First-principles data

Formula  Space group  Theory  Remark  Result  experiment
TbNaSe4  P4/nbm  DFT-HSE06  4f levels left out  calculated least direct gap 2.27 eV; calculated band gap with spin-orbit coupling 1.13 eV  -
YN  F-43m  DFT-HSE06  -  calculated least direct gap 3.26 eV; calculated band gap with spin-orbit coupling 3.01 eV  YN (Fm-3m): smallest direct gap 1.45 eV (powder, optical absorption edge), band gap 1.5 eV
WYN3  C2/c  DFT-HSE06  -  calculated least direct gap 3.55 eV; calculated band gap with spin-orbit coupling 3.37 eV  -
γ-Sr2GeSe4  -  DFT-HSE06  -  calculated least direct gap 2.75 eV; calculated band gap with spin-orbit coupling 2.64 eV  band gap 2.0 eV (optical)
Pr2H4Te  R-3m  DFT-HSE06  4f levels left out  calculated least direct gap 2.25 eV; calculated band gap with spin-orbit coupling 1.96 eV  -
karrooite (Ti2MgO5)  -  DFT-r2SCAN  -  calculated least direct gap 3.30 eV  band gap 3.6 eV (298 K)
AgCuHgSnSe4  I-4  DFT-HSE06  -  calculated least direct gap 0.37 eV; calculated band gap with spin-orbit coupling 0.31 eV  -
NaAsS2  P21/c  DFT-HSE06  -  calculated least direct gap 1.93 eV  band gap 2.23 eV
Ge2Te2Se  Fdd2  DFT-HSE06  -  calculated least direct gap 2.19 eV  -
Sn2Zn2SbP3  C2  DFT-HSE06  -  calculated least direct gap 1.05 eV; calculated band gap with spin-orbit coupling 0.99 eV  -
Ge2N3H  Cmc21  DFT-HSE06  -  calculated least direct gap 4.72 eV; calculated band gap with spin-orbit coupling 4.56 eV; density 4.47 g/cm³; energy above competing phases -9 meV/atom  -
RhBiTe  P213  DFT-HSE06  -  calculated least direct gap 0.63 eV; calculated band gap with spin-orbit coupling 0.29 eV  -
Cr2LaCaO6  Pmn21  DFT-HSE06  -  calculated least direct gap 1.33 eV  -
2H-AlAgO2  -  r²SCAN+U+rVV10  -  calculated least direct gap 3.03 eV  -
Ga2GeO5  Pnnm  DFT-HSE06  -  calculated least direct gap 4.50 eV; calculated band gap with spin-orbit coupling 4.50 eV; density 4.92 g/cm³; energy above competing phases -4 meV/atom  density 4.98 g/cm³
In4CdSb4Se  Cm  DFT-HSE06  -  calculated least direct gap 0.38 eV; calculated band gap with spin-orbit coupling 0.17 eV  -
BeSiAsP  I212121  DFT-HSE06  -  calculated least direct gap 1.71 eV  -
CdTl6Br8  Fm-3m  DFT-HSE06  -  calculated least direct gap 2.92 eV  -
CaC2  I4/mmm  DFT-HSE06  -  calculated least direct gap 3.70 eV  -
MgAg2GeO4  Pc  DFT-HSE06  -  calculated least direct gap 2.31 eV  -
PtGeS  Pca21  DFT-HSE06  -  calculated least direct gap 1.96 eV; calculated band gap with spin-orbit coupling 1.40 eV  -
Mn2CaSr3O8  P4mm  DFT-r2SCAN  -  calculated least direct gap 1.23 eV  -
defect chalcopyrite In2ZnTe4  -  DFT-HSE06  -  calculated least direct gap 1.73 eV; calculated band gap with spin-orbit coupling 1.42 eV  smallest direct gap 1.87 eV (reflectivity), band gap 1.4 eV (indirect, photoconductivity)
CuGeAsS  R3m  DFT-HSE06  -  calculated least direct gap 0.39 eV  -
AlIn20Bi11Se48  F222  HSEsol  -  calculated least direct gap 1.58 eV; calculated band gap with spin-orbit coupling 1.27 eV; density 6.24 g/cm³; energy above competing phases 100 meV/atom  -
V2WO6  P42/mnm  DFT-HSE06  -  calculated least direct gap 2.26 eV; density 6.66 g/cm³; energy above competing phases -22 meV/atom  density 6.64 g/cm³ (trirutile, powder, X-ray density)
HfO2  P42/nmc  DFT-HSE06  -  calculated least direct gap 6.44 eV  HfO2 (monoclinic, P21/c): smallest direct gap 5.61 eV (powder, 300 K, diffuse reflectance)
Bi2TiO5  Cmc21  r²SCAN0  -  calculated least direct gap 4.99 eV; calculated band gap with spin-orbit coupling 4.70 eV; density 7.32 g/cm³; energy above competing phases 14 meV/atom  -
NbCu2KSe4  Ama2  DFT-HSE06  -  calculated least direct gap 2.25 eV; calculated band gap with spin-orbit coupling 2.22 eV  -
TlSeS2  P1  DFT-HSE06  -  calculated least direct gap 1.86 eV; calculated band gap with spin-orbit coupling 1.35 eV  -
AgCdAlS3  Cm  DFT-HSE06  -  calculated least direct gap 2.09 eV; calculated band gap with spin-orbit coupling 2.03 eV  -
SrO2  Immm  DFT-HSE06  -  calculated least direct gap 4.33 eV; calculated band gap with spin-orbit coupling 4.19 eV  -